Simulation summary

zinc-blende gallium monoarsenide, +2% (110) biaxial strain | HSE06@PBE | calculated minimum direct band gap: 0.827 eV; vs experimental value: unstrained GaAs (F-43m): band gap 1.43 eV (bulk)
rhombohedral Cd2Zn3SeTe4 (R3m), under 1.5 GPa | PBEsol | calculated minimum direct band gap: 0.552 eV
hexagonal Ca5ZnO6 (P-6m2) | HSE06@PBE | calculated minimum direct band gap: 3.993 eV
rhombohedral InGaO3 (R32), +2.4% (0001) biaxial strain | HSE06@PBE | calculated minimum direct band gap: 2.739 eV; vs experimental value: unstrained InGaO3 (β-Ga2O3 type, C2/m): band gap 3.3 eV (approximate)
tetragonal ordered Sn0.5Ge0.5C7 (P-4m2), -0.5% (001) biaxial strain | r2SCAN | calculated minimum direct band gap: 1.969 eV
LuScSi2O7 (C2), +5.4% shear strain between [010] and [001] | WC | calculated minimum direct band gap: 4.803 eV
tetragonal Pb2HfTiO6 (P4mm) | rev-vdW-DF2 | calculated minimum direct band gap: 2.830 eV
Mg2AsBr (R3m) | r2SCAN+D3(BJ) | calculated minimum direct band gap: 0.547 eV
ScAlO3 (R3c), -1.6% biaxial strain in the (0001) plane | PBE | calculated minimum direct band gap: 4.944 eV
cubic Li2WO4 (dilithium tungstate) (Fd-3m), +1.2% (001) biaxial strain | HSE06@PBE | calculated minimum direct band gap: 6.508 eV
trigonal AgCuCl2 (P3m1), +3.6% (0001) biaxial strain | r2SCAN | calculated minimum direct band gap: 0.614 eV
hexagonal GeSi4C7 (P-6), +2.25% shear deformation between [11-20] and [1-100] | HSE06@PBE | calculated minimum direct band gap: 0.779 eV
cubic KNaZn2F6 (Fm-3m), under 9 GPa | HSE03 | calculated minimum direct band gap: 5.688 eV
Ga2AlB3N6 (P3m1) | GW (G0W0 from PBEsol) | calculated minimum direct band gap: 4.097 eV
ZnGeO2 (C2/m), at 3 GPa | HSE06@PBE | calculated minimum direct band gap: 2.668 eV
monoclinic Ba3SrO2I4 (Cm), uniaxially strained by -3.6% along [010] | PBE | calculated minimum direct band gap: 3.264 eV
Mg2CrSeO8 (Amm2), on the lattice of Mg2CrMoO8 | HSEsol | calculated minimum direct band gap: 3.840 eV
monoclinic SnSi2O6 (C2), -2.4% (001) biaxial strain | GW (G0W0 from PBE) | calculated minimum direct band gap: 6.162 eV
rhombohedral MgSiN2 (magnesium silicon nitride) (R3m) | vdW-DF-C09 | calculated minimum direct band gap: 1.411 eV; vs experimental value: MgSiN2 (Pna21): smallest direct gap 6.35 eV (film, optical transmittance)
monoclinic Li4SnCO6 (C2), under 16 GPa | HSE06 | calculated minimum direct band gap: 5.811 eV
SnSi4C5 (P3m1), -1% uniaxial strain along [1-100] | HSE06 | calculated minimum direct band gap: 3.205 eV
orthorhombic In2GaAlAs2P2 (Pmm2) | HSE06@PBE | calculated minimum direct band gap: 1.659 eV
half-Heusler HfNiSi, uniaxially strained by +2.25% along [001] | GW (G0W0 from PBEsol) | calculated minimum direct band gap: 1.752 eV
alpha-lithium aluminium oxide, -0.75% (0001) biaxial strain | PBE | calculated minimum direct band gap: 6.734 eV